DFT results

- CoNiSi<sub>4</sub> (space group No. 123): GFN1-xTB (tight binding) V/N 14 Å³ per atom
- B19 MoIr: PBE V/N 15 Å³ per atom; vs experimental value: volume 14.64 Å³/atom (diffraction)
- GeSiO4 (space group C2): SevenNet-0 (machine-learned potential) V/N 16 Å³ per atom
- SrZn<sub>2</sub>Si<sub>2</sub> (space group No. 44): MACE-MPA-0 (machine-learned potential) V/N 20 Å³ per atom
- rock-salt AgCl (space group Fm-3m): LDA V/N 20 Å³ per atom; vs experimental value: volume 21.33 Å³/atom (diffraction)
- TaFeBi (space group No. 216): MACE-MPA-0 (machine-learned potential) V/N 18 Å³ per atom
- In<sub>2</sub>Al<sub>3</sub>P<sub>2</sub>As<sub>3</sub> (space group No. 160): PBEsol V/N 24 Å³ per atom
- WV2MoO10 (space group P-4): PBEsol V/N 14 Å³ per atom